formula & symmetry & system & method & remark & result & observed \\
\hline
Si$_{2}$TiV & #47 & - & PW91 & - & ΔH$_{f}$ -0.38 eV/atom & - \\
Ge$_{3}$Hf$_{5}$ & #193 & -1.5% equibiaxial strain in (10$\bar{1}$0), other strain components zero & DFT-r2SCAN & - & average nearest-neighbor distance ⟨d$_{NN}$⟩ 2.699 Å; shortest Hf nearest-neighbour distance 2.685 Å; maximum distance from Hf to its first-shell neighbors 3.477 Å & - \\
ordered Hf$_{0.25}$Ti$_{0.75}$Si & #6 & - & DFT-PBE & - & unit-cell edge length a 5.079 Å; cell parameter along the b axis 3.681 Å; unit-cell edge length c 6.646 Å; ρ 5.807 g cm⁻³; average nearest-neighbor distance ⟨d$_{NN}$⟩ 2.513 Å; β (conventional cell) 90.52 deg & - \\
CsCdBr$_{3}$ (cesium cadmium bromide) & #221 & at the lattice parameters of CsPbBr$_{3}$ & HSE06@PBE & - & calculated minimum direct band gap 1.584 eV & unstrained CsCdBr3 (P63/mmc): optical gap 4.1 eV (experimental value quoted from earlier work) \\
CoInO$_{3}$ & #194 & - & DFT-PBE & - & ΔH$_{f}$ -1.19 eV/atom & - \\
ZnGa$_{2}$Se$_{4}$ (zinc gallium selenide) & - & sheet & DFT-PBEsol & - & average in-plane Young's modulus Y$_{2D}$ 98.75 N/m & - \\
LuTe$_{2}$Tl & #166 & - & PET-OMat-S (machine-learned potential) & - & lowest optical phonon frequency at Γ (imaginary shown as negative) 37.08 cm⁻¹ & - \\
CN$_{3}$Ta$_{4}$ & #65 & - & MACE-MPA-0 (machine-learned potential) & - & ΔH$_{f}$ -0.88 eV/atom & - \\
HfMoV2O8 & P2 & - & DFT-PBE & - & ΔH$_{f}$ -2.42 eV/atom & - \\
BaSrTi$_{2}$O$_{6}$ (BST50) & #38 & ε_[010] = +1.5%, uniaxial & rigid-ion Morse (force field) & doubtful & volume 12.5 Å^3/atom & - \\
ordered W$_{0.5}$Mo$_{0.5}$Se$_{2}$ & #187 & +2.25% (0001) biaxial strain & PBE+D3(BJ) & - & volume 20.5 Å^3/atom & - \\
In3P2As & I-4m2 & - & vdW-DF2 & - & ΔH$_{f}$ -0.22 eV/atom & - \\
W$_{3}$C (tritungsten carbide) & #62 & -1.6% (010) biaxial strain & DFT (LDA) & - & density of electronic states g(E) within roughly 0.4 eV on either side of the Fermi level 0.442 states/eV per atom; E$_{strain}$ 12.95 meV/atom; average in-plane normal stress (+ tensile, − compressive) -10.02 GPa & - \\
Mn2SSe & P3m1 & +0.8% biaxial strain in the (10-10) plane & DFT-PBE & not the ground state & magnetic moment per atom 2.49 μB/atom & - \\
In$_{2}$Sb$_{2}$SeTe$_{5}$ & #8 & - & revPBE+D3 & doubtful: it includes the strain energy of another functional's geometry & ΔH$_{f}$ -0.26 eV/atom & - \\
CoGeNiSi & #6 & - & DFT (LDA) & - & volume 12.0 Å^3/atom & - \\
GaAs (gallium arsenide) & #166 & - & DFT-PBEsol & doubtful: the gap is so narrow that the bands may be crossed or inverted & calculated band gap E$_{g}$ 0.12 eV & GaAs (F-43m): band gap 1.35 eV (direct) \\
CPbSSi & - & sheet & rev-vdW-DF2 & - & average in-plane Young's modulus Y$_{2D}$ 47.20 N/m & - \\
AsSbSr$_{3}$ & #221 & at a pressure of 1.5 GPa & DFT-PBEsol & - & volume 36.5 Å^3/atom & - \\
PbZrO3 & Cmcm & +2.4% uniaxial strain along [100], other dimensions held & PET-OMat-S (machine-learned potential) & - & E$_{strain}$ 6.247 meV/atom; σ (uniaxial, tension positive) 5.572 GPa & - \\
GePtZr & #216 & at a pressure of 2 GPa & SCAN & - & calculated minimum direct band gap 2.108 eV & - \\
Hf$_{3}$O$_{8}$Sn & #115 & at a pressure of 6 GPa & DFT-r2SCAN & - & electron effective mass m* 0.47 m_e & - \\
AuO$_{2}$Sc & #194 & +1.5% (0001) biaxial strain & revPBE & - & calculated minimum direct band gap 2.353 eV & - \\
rock-salt NaCl & Fm-3m & +1.5% uniaxial strain along [111] & PBE+D3 & - & volume 22.8 Å^3/atom & unstrained NaCl (Fm-3m): volume 22.19 Å³/atom (diffraction) \\
Ag$_{2}$Mg & #71 & - & DFT-PBEsol & - & density of electronic states g(E) within roughly 0.2 eV on either side of the Fermi level 0.300 states/eV per atom; average Fermi velocity 12.26 10⁵ m/s & - \\
FeB-type TiSi & Pnma & -1% uniaxial strain along [100] & DFT-PBE & - & volume 14.9 Å^3/atom & - \\
HfVTi2O8 & Cmm2 & +1% biaxial strain in the (100) plane & DFT-PBEsol & doubtful & spin polarisation near the Fermi level 92.95 % & - \\
GaIn$_{2}$P$_{3}$ & #44 & ε = +1.5% along [100], all other strain components zero & PBE+SOC & - & direction-averaged hole mass m$_{h}$ (harmonic mean) 0.180 m_e & - \\
HfSSe & #156 & - & DFT-HSE06 & - & calculated band gap E$_{g}$ 1.24 eV & - \\
monoclinic CoCdSb$_2$S$_2$ & Pm & (001) in-plane biaxial strain of -1% & DFT (LDA) & - & density of electronic states g(E) within roughly 0.2 eV on either side of the Fermi level 0.257 states/eV per atom; E$_{strain}$ 1.889 meV/atom; average in-plane normal stress (+ tensile, − compressive) -1.432 GPa & - \\
AuCu$_{3}$Sn$_{4}$ & #51 & - & DFT-PBEsol & - & volume 19.5 Å^3/atom & - \\
Hg3SSe2 & P-3m1 & on the lattice of Cd3SSe2 & DFT-PBEsol & doubtful & density of electronic states g(E) within roughly 0.2 eV on either side of the Fermi level 0.445 states/eV per atom & - \\